Simulation summary

We ran HSE03 on CsCl-type InRh (-2% biaxial strain in the (001) plane) and found that its V/N is 16 Å3/atom. Experiment gives unstrained InRh (Pm-3m) a volume of 16.32 Å³/atom (diffraction). When rhombohedral ordered Sc<sub>0.2</sub>In<sub>0.6</sub>Ga<sub>0.2</sub>N (R3m, No. 160) is calculated with DFT-PBEsol, the V/N is 14 Å3/atom. When rhombohedral ordered Hg<sub>0.5</sub>Zn<sub>0.5</sub>Se (R3m, No. 160) is calculated with DFT (r2SCAN), the theoretical band gap E<sub>g</sub> is 0.2 eV. We ran DFT (r2SCAN) on Na2ScO6Br (R-3, #148) (same cell size and shape as Na2ScO6I) and found that its lowest optical phonon frequency at Γ (imaginary shown as negative) is 70.40 cm^-1.